Calculated properties

Formula & Space group & System & Functional & Remark & Result & experiment \\
\hline
PtPdNi2 & R3m & - & MACE-MPA-0 (machine-learned potential) & without LO-TO splitting & top zone-centre optical mode 266 1/cm & - \\
P & Cmce & +2.4% biaxial strain in the (010) plane & PBE+D3(BJ) & - & length of lattice vector a 3.407 Å; cell parameter along the b axis 10.15 Å; c 4.264 Å; mass density 2.789 g/cm³; ⟨dNN⟩ 2.249 Å; d_min(P–first shell) 2.249 Å & P (A17 orthorhombic, Cmce): a = 3.314, b = 10.48, c = 4.375 Å (300 K, high-pressure powder XRD, on the paper's own axes); unstrained P (black, Cmce): density 2.7 g/cm³ (293 K) \\